[HISS] O3 W1 in P2₁2₁2₁: calculated maximum gap around the Fermi energy = 3.650 eV, calculated occupied-unoccupied gap = 3.650 eV; vs measured: O3 W1 (P21/c): band gap 2.7 eV
[GAM] Ba1 F6 K1 V1 in P3m1, neutral native K interstitial, cell size N_atoms = 27: calculated maximum gap around the Fermi energy = 3.610 eV, calculated occupied-unoccupied gap = 0.000 eV
[TASK] O6 Sn2 Zr1 in P3̄1m, neutral Sn vacancy, cell size N_atoms = 27: calculated maximum gap around the Fermi energy = 4.011 eV, calculated occupied-unoccupied gap = 0.000 eV
[MS1] Ga7 In1 S4 Se4 in Pm, As atom occupying a Se lattice site (site 3 of 4), 1 in every 8 substituted: calculated maximum gap around the Fermi energy = 1.215 eV, calculated occupied-unoccupied gap = 0.000 eV
[HSE06+D3(BJ)] S5 Se1 Zr3 in P1: calculated maximum gap around the Fermi energy = 1.516 eV, calculated occupied-unoccupied gap = 1.516 eV
[RS-DDH] Mo2 S3 Se1 in P6̄m2: calculated maximum gap around the Fermi energy = 1.193 eV, calculated occupied-unoccupied gap = 1.193 eV; vs measured: Mo2 S3 Se1 (alloy, P63/mmc): optical gap 1.79 eV (1 layer, photoluminescence)
[HSE] Al1 Ga2 In4 P7 in R3m, neutral Al on the Ga site (site 1 of 2), cell size N_atoms = 42: calculated maximum gap around the Fermi energy = 1.669 eV, calculated occupied-unoccupied gap = 1.669 eV
[HSE] O5 Y2 Zr1 in C2/c: calculated maximum gap around the Fermi energy = 5.888 eV, calculated occupied-unoccupied gap = 5.888 eV
[HSE] O6 Pb1 Sr1 Ti2 in C2/m: calculated maximum gap around the Fermi energy = 3.956 eV, calculated occupied-unoccupied gap = 3.956 eV; vs measured: Pb0.5Sr0.5TiO3 (alloy): optical gap 3.55 eV (film)
[DD-PBE0] Al5 In1 N8 Sc2 in Pm, neutral Al vacancy (site 2 of 5), cell size N_atoms = 32 (remark: doubtful: the moment doesn't fit the electron count, so bands are partly filled on this k-mesh): calculated maximum gap around the Fermi energy = 1.536 eV, calculated occupied-unoccupied gap = 0.000 eV, total magnetic moment per cell = 1.5 μB, maximum site-projected spin moment = 0.546 μB
[HSE12] Ba5B4O10F2 in C2/c, Be substituting for B (site 2 of 2), 1 in 8 (remark: doubtful): calculated maximum gap around the Fermi energy = 3.533 eV
[GGA-PBEsol] Fr4TiSe4 in I-42m, neutral Fr vacancy, 36-atom cell: calculated maximum gap around the Fermi energy = 2.126 eV, calculated occupied-unoccupied gap = 0.000 eV
[RS-DDH] Mg1 O8 Zn7 in Cm: calculated maximum gap around the Fermi energy = 3.133 eV, calculated occupied-unoccupied gap = 3.133 eV
[DD-r²SCANH] F13 K1 Sb4 in I4̄: calculated maximum gap around the Fermi energy = 8.442 eV, calculated occupied-unoccupied gap = 8.442 eV
[r²SCAN+SOC] Sr4PbO5 in I4, Sb substituting for Pb, 1 in 4 (remark: doubtful: a missing or small moment may come from starting with too little spin, or none): calculated maximum gap around the Fermi energy = 2.183 eV, calculated occupied-unoccupied gap = 0.000 eV
[r²SCAN] Al2B5N7 in Cm, Sn substituting for Al, 1 in 6 (remark: doubtful: the cells may differ in a second way, such as a distortion that only some of them made, so their differences needn't come from the stated change): calculated maximum gap around the Fermi energy = 1.695 eV, calculated occupied-unoccupied gap = 0.000 eV